DFT results

formula; symmetry; case; expt.; method; result
Sr2Au10AlGa; P-4m2, tetragonal; -3% strain applied along the [001] axis; -; r2SCAN meta-GGA; "lattice parameter a 7.281 Å; lattice parameter c 5.167 Å; volumetric mass density 13.59 g/cc; mean NN distance 2.790 Å; minimum first-shell coordination distance d_min of Au 2.583 Å; largest Au–ligand distance in the first coordination shell 3.266 Å"
K2CuAuCl6; I4/mmm, tetragonal; +1% isotropic strain within the (001) plane; -; HSE06 hybrid DFT; "lattice parameter a 7.240 Å; lattice parameter c 10.65 Å; volumetric mass density 3.280 g/cc; mean NN distance 2.534 Å; minimum first-shell coordination distance d_min of K 3.656 Å; largest K–ligand distance in the first coordination shell 3.702 Å"
RhPdO2; R-3m, rhombohedral; -; a = 3.025 Å (single crystal, 295 K, single-crystal X-ray diffraction); r2SCAN meta-GGA; "lattice parameter a 3.040 Å; lattice parameter c 18.11 Å; volumetric mass density 8.298 g/cc; mean NN distance 2.006 Å; minimum first-shell coordination distance d_min of Pd 1.998 Å; largest Pd–ligand distance in the first coordination shell 1.998 Å"
La4Co2ZnCd2; Pm; +3% biaxial strain in the (001) plane; -; r2SCAN meta-GGA; "lattice parameter a 7.774 Å; b-axis lattice constant 3.972 Å; lattice parameter c 7.948 Å; volumetric mass density 6.965 g/cc; mean NN distance 2.790 Å; minimum first-shell coordination distance d_min of Cd 3.000 Å"